Calculated properties

| Formula | Space group | System | Method | Atomic volume [A^3/atom] | experiment |
|---|---|---|---|---|---|
| RuCo2NiSi8 | C2/m | +0.5% biaxial strain in the (010) plane | revPBE | 13.8 | - |
| Ag5PS4Cl2 | Amm2 | +2% uniaxial strain along [001] | PET-OMAD-S (machine-learned potential) | 20.6 | unstrained Ag5PS4Cl2 (Amm2): volume 21.53 Å³/atom (diffraction) |